Q: What does HSE give for monoclinic NaSrScMoO6 in Pc?
A: The calculated bandgap energy is 3.24 eV.

Task: estimate the G0W0 with spin-orbit coupling result for monoclinic Sb2Si2O7 in C2/m.
Answer: calculated bandgap energy 4.12 eV

Q: What does r²SCAN give for rhombohedral Mg2RhV3O8 in R-3m?
A: The calculated bandgap energy is 0.29 eV.

Task: estimate the HSE result for tetragonal CuGaSnS4 in I-4.
Answer: calculated bandgap energy 2.22 eV

Q: What does r2SCAN+rVV10 give for Hg5Cd5Te2S8 in I-4?
A: The calculated bandgap energy is 0.46 eV.

Task: estimate the HSE result for Ni4Ta2O9 in P-3c1.
Answer: calculated bandgap energy 4.67 eV

Task: estimate the DD-r2SCANH with spin-orbit coupling result for tetragonal zircon BiVO4.
Answer: calculated bandgap energy 3.96 eV

Task: estimate the HSE result for rock-salt PbS.
Answer: calculated bandgap energy 0.83 eV
When it is measured, the band gap is 0.4 eV (galena).

Q: What does HSE give for FeSi5(P2O7)6 in P-1?
A: The calculated bandgap energy is 1.71 eV.

Task: estimate the HSE result for cubic Na3CaCuMo3O12 in Ia-3.
Answer: calculated bandgap energy 2.70 eV

Task: estimate the r2SCAN+rVV10 result for rhombohedral SnSbTeSI in R-3m.
Answer: calculated bandgap energy 0.54 eV

Task: estimate the r2SCAN+rVV10 result for ScZrTe4 in P2/m.
Answer: calculated bandgap energy 0.00 eV

Task: estimate the HSE result for monoclinic TlAl3(BO3)4 in C2/c.
Answer: calculated bandgap energy 3.63 eV

Q: What does HSE give for tetragonal BaGa2Se4 in I422?
A: The calculated bandgap energy is 2.84 eV.

Q: What does HSE give for PbV2O7 in P-31c?
A: The calculated bandgap energy is 3.68 eV.

Q: What does G0W0 with spin-orbit coupling give for trigonal Bi8Mo7Se14S12 in P3?
A: The calculated bandgap energy is 0.25 eV.

Task: estimate the r2SCAN+rVV10 result for rhombohedral CdGe3Se4 in R3m.
Answer: calculated bandgap energy 0.00 eV

Q: What does HSE give for orthorhombic Mg3WN4 in Pmn21?
A: The calculated bandgap energy is 4.46 eV.

Task: estimate the HSE result for monoclinic GdBiV5O14(AsO4) in C2.
Answer: calculated bandgap energy 3.96 eV

Q: What does HSE give for hexagonal Cu3Sc2AlO6 in P6322?
A: The calculated bandgap energy is 3.58 eV.

Q: What does r²SCAN give for rhombohedral Ag15Hg(AsO4)(SO4)3Te4 in R3?
A: The calculated bandgap energy is 0.64 eV.

Task: estimate the DD-r2SCANH with spin-orbit coupling result for trigonal PbSnI6 in P-3m1.
Answer: calculated bandgap energy 2.46 eV

Task: estimate the HSE result for rhombohedral Ca18OsO19 in R-3.
Answer: calculated bandgap energy 3.38 eV

Task: estimate the G0W0 with spin-orbit coupling result for orthorhombic MgGa2Se4 in Pnnm.
Answer: calculated bandgap energy 2.83 eV
In the lab, MgGa2Se4 (defect chalcopyrite-like, tetragonal, I-4) shows a band gap of 2.96 eV (powder, 300 K, UV-Vis-NIR diffuse reflectance).